Computed values

At the HSE06 level, AgCl6Cs2Fe double perovskite shows a largest unsigned sphere-projected magnetic moment among iron sites of 4.09 μ_B. In experiments on AgCl6Cs2Fe (Fm-3m), the ordered moment is 3.5 μB (for Fe, 1.5 K, neutron powder diffraction). At the HSE06 level, CuO4Se (space group P21/m, no. 11) shows a largest unsigned sphere-projected magnetic moment among copper sites of 0.79 μ_B. In experiments on CuO4Se (Pnma), the ordered moment is 0.9 μB (for Cu, give or take 0.1, at 7.2 K, by neutron diffraction, on a powder). According to HSE06, ScGaCr2O6 (space group R3) has a largest unsigned sphere-projected magnetic moment among chromium sites of 2.48 μ_B. At the HSE06 level, Ag3F8Na3Ni (space group R-3m, no. 166) shows a largest unsigned sphere-projected magnetic moment among nickel sites of 1.75 μ_B.